DFT results

crystal & space group & system & theory & remark & result & observed \\
\hline
intermetallic MnCoPd2 & No. 47 & - & AM05 & - & volume 13.3 Å^3/atom & - \\
TaNb3P4 (tantalum niobium phosphide) & No. 12 & - & DFT-PBE & - & mean density of states in a window of roughly ±0.2 eV centred on EF 0.705 states/eV per atom & - \\
intermetallic PtIn4 & No. 229 & - & DFT (LDA) & doubtful & mean density of states in a window of roughly ±0.2 eV centred on EF 0.551 states/eV per atom & - \\
HfTiCN & No. 160 & - & DFT-PBEsol & - & E_form -1.47 eV per atom & - \\
famatinite Ga3AlAs4 & - & - & DFT-r2SCAN & - & lowest zone-center optical phonon frequency (negative if imaginary) 85.66 1/cm & - \\
GeGaSbS4 & No. 119 & - & DFT-PBE & - & E_form -0.19 eV per atom & - \\
NaY2CuS4 & Cmcm & -0.75% uniaxial strain along [001] & MACE-MPA-0+D3(BJ) (machine-learned potential) & - & E_strained − E_unstrained 0.334 meV atom⁻¹; longitudinal stress in uniaxial tension (+) or compression (−) -0.685 GPa & - \\
ZrMoO5 & Pm & +0.5% biaxial strain in the (010) plane & revPBE & - & orientationally averaged effective hole mass (harmonic average) 1.943 m_0; E_strained − E_unstrained 0.575 meV atom⁻¹; direction-averaged in-plane stress σip (positive for tension) 1.285 GPa & - \\
AgCuS & Cmcm & -3.6% biaxial strain in the (010) plane, other dimensions held & PET-OMAD-S+D3(BJ) (machine-learned potential) & doubtful: it relaxed to a cell whose proportions differ from the given one's by over 8%; without LO-TO splitting & highest optical phonon frequency at Γ 348 1/cm & - \\
SnSiGe2 & No. 156 & +1% biaxial strain in the (0001) plane & DFT (LDA) & - & volume 24.5 Å^3/atom & - \\
Ba2BiTaO6 (barium bismuth tantalum oxide) & No. 25 & - & HSE06@PBE & - & calculated minimum direct band gap 3.349 eV & Ba2BiTaO6 (R-3): band gap 3.2 eV (film, 40 nm, optical absorption) \\
NaScZn4As4 & P2/m & - & DFT-PBEsol & - & volume 19.1 Å^3/atom & - \\
MgIn2N2 (magnesium indium nitride) & No. 166 & - & PBE+D3 & - & volume 14.9 Å^3/atom & - \\
SnBiSbTe4 & - & free-standing 2D crystal, +1.5% biaxial strain in its plane & WC & - & ionisation energy 5.13 eV & - \\
SrAl2ZrO6 (strontium aluminum zirconium oxide) & No. 121 & at 5 GPa & MACE-MPA-0 (machine-learned potential) & - & volume 10.2 Å^3/atom & - \\
eta-AuSn4 & No. 68 & +0.75% biaxial strain in the (010) plane & SCAN & - & mean density of states in a window of roughly ±0.2 eV centred on EF 0.417 states/eV per atom; E_strained − E_unstrained 0.969 meV atom⁻¹; direction-averaged in-plane stress σip (positive for tension) 0.675 GPa & - \\